Compound; Symmetry; Case; Method; Result; measured
Ta2B; No. 140; -; revTPSS; density of states within about 0.2 eV of the Fermi level 0.463 states/eV per atom; -
CoAl7; No. 47; -; DFT-LDA; density of states within about 0.2 eV of the Fermi level 0.363 states/eV per atom; -
La2Tl; No. 194; -; GGA-PBEsol; density of states within about 0.2 eV of the Fermi level 1.541 states/eV per atom; -
Pd2CuBi; P-6m2; -; PW91; "density of states within about 0.2 eV of the Fermi level 0.429 states/eV per atom; mean Fermi velocity 6.650 10⁵ m/s"; -
ordered Hf0.75Zr0.25; No. 25; (010) biaxial strain, ε = -2.4%; GGA-PBEsol; "density of states within about 0.2 eV of the Fermi level 0.866 states/eV per atom; mean Fermi velocity 3.011 10⁵ m/s; energy relative to the unstrained cell 16.08 meV/atom; mean in-plane stress, positive in tension -4.939 GPa"; -
beta-LiAl; No. 227; (111) biaxial strain, ε = -2%; GGA-PBEsol; "density of states within about 0.2 eV of the Fermi level 0.172 states/eV per atom; mean Fermi velocity 5.558 10⁵ m/s; energy relative to the unstrained cell 5.583 meV/atom; mean in-plane stress, positive in tension -2.894 GPa"; -
ReSTe; No. 160; -; PBE+D3(BJ); "density of states within about 0.2 eV of the Fermi level 0.751 states/eV per atom; mean Fermi velocity 3.197 10⁵ m/s"; -
Ba2AsSbS6; No. 225; same cell size and shape as Ba2ScSbS6; PW91; density of states within about 0.2 eV of the Fermi level 0.453 states/eV per atom; -
BiTiO3; No. 221; -; PBE+rVV10L+U; density of states within about 0.2 eV of the Fermi level 0.457 states/eV per atom; -
Cu2NiPbS4; I-4; +1.6% uniaxial strain along [001]; GGA-PBEsol; density of states within about 0.2 eV of the Fermi level 0.703 states/eV per atom; -
Ti2Zr2MoC5; No. 160; +3% biaxial strain in (0001), no Poisson relaxation; RPBE; density of states within about 0.2 eV of the Fermi level 0.282 states/eV per atom; -
Nb3TiN4; No. 187; same cell size and shape as Nb3VN4; GGA-PBEsol; density of states within about 0.2 eV of the Fermi level 0.338 states/eV per atom; -
NbPSe; No. 71; +3% strain along [010], no Poisson relaxation; GGA-PBEsol; "density of states within about 0.2 eV of the Fermi level 0.522 states/eV per atom; energy relative to the unstrained cell 11.97 meV/atom; uniaxial stress, positive in tension 6.365 GPa"; -
Ti3Al5; No. 47; ε_[100] = -1%, uniaxial; GGA-PBEsol; "density of states within about 0.2 eV of the Fermi level 0.576 states/eV per atom; energy relative to the unstrained cell 0.867 meV/atom; uniaxial stress, positive in tension -1.548 GPa"; -
GaVC2; P3m1; +1.5% uniaxial strain along [0001]; RPBE; density of states within about 0.2 eV of the Fermi level 0.279 states/eV per atom; -
Fe4STe3; I4mm; at 3 GPa; r2SCAN+rVV10; "density of states within about 0.2 eV of the Fermi level 0.570 states/eV per atom; spin polarisation near the Fermi level 23.76 %; largest spin moment on one atom 2.370 μB"; -
La2ScFeO6; No. 187; same cell size and shape as La2ScAlO6; GGA-PBE; "density of states within about 0.2 eV of the Fermi level 0.267 states/eV per atom; spin polarisation near the Fermi level 16.87 %; largest spin moment on one atom 3.179 μB"; -
fcc Cu; -; -; GGA-PBEsol; "density of states within about 0.2 eV of the Fermi level 0.298 states/eV per atom; mean Fermi velocity 10.92 10⁵ m/s; shear modulus (Hill average) 58.29 GPa; Young's modulus (Hill average) 156.4 GPa; elastic constant C11 204.5 GPa; elastic constant C12 145.0 GPa"; shear modulus 48 GPa (bulk), Young's modulus 124 GPa (bulk), C11 170 GPa (fcc, single crystal, listed beside 0 K calculations), C12 121.4 GPa (single crystal, 300 K)
HfNb2TiC4; No. 12; (001) biaxial strain, ε = -1.2%; GGA-PBE; "density of states within about 0.2 eV of the Fermi level 0.310 states/eV per atom; energy relative to the unstrained cell 6.356 meV/atom; mean in-plane stress, positive in tension -7.698 GPa"; -
ZrTe2; P-3m1; +1.5% biaxial strain in the (0001) plane; PBE+D3(BJ); "density of states within about 0.2 eV of the Fermi level 0.321 states/eV per atom; mean Fermi velocity 4.926 10⁵ m/s; energy relative to the unstrained cell 3.297 meV/atom; mean in-plane stress, positive in tension 1.195 GPa"; -
SrCuP; No. 194; -; PW91; density of states within about 0.2 eV of the Fermi level 0.109 states/eV per atom; -
Cu4AlSi; P-6m2; -; r2SCAN+rVV10; density of states within about 0.2 eV of the Fermi level 0.267 states/eV per atom; -
α-Ta2C; No. 164; (0001) biaxial strain, ε = +2%; MS2; "density of states within about 0.2 eV of the Fermi level 0.242 states/eV per atom; mean Fermi velocity 4.196 10⁵ m/s; energy relative to the unstrained cell 18.71 meV/atom; mean in-plane stress, positive in tension 10.83 GPa"; -
TiSSe; -; freestanding sheet; RPBE; density of states within about 0.2 eV of the Fermi level 0.197 states/eV per atom; -